Calculated properties

inverse spinel NFO (space group #74); r2SCAN+U+rVV10; density: 5.38 g/cm3; energy above the convex hull of competing phases: -21 meV per atom; vs measured: NiFe2O4 (inverse spinel, Fd-3m): density = 5.26 g/cm³
BaMg4Si3 (space group #123); r2SCAN+rVV10; mean atomic volume: 23 Å³/atom; vs measured: volume = 22.90 Å³/atom (293 K, diffraction)
Sc2SnTe4 (space group #12); HSE06; calculated minimum vertical gap between the valence and conduction bands: 1.06 eV; calculated band gap with SOC: 0.33 eV
Hf3Te2 (space group #139); HSE06; calculated band gap: 0.0 eV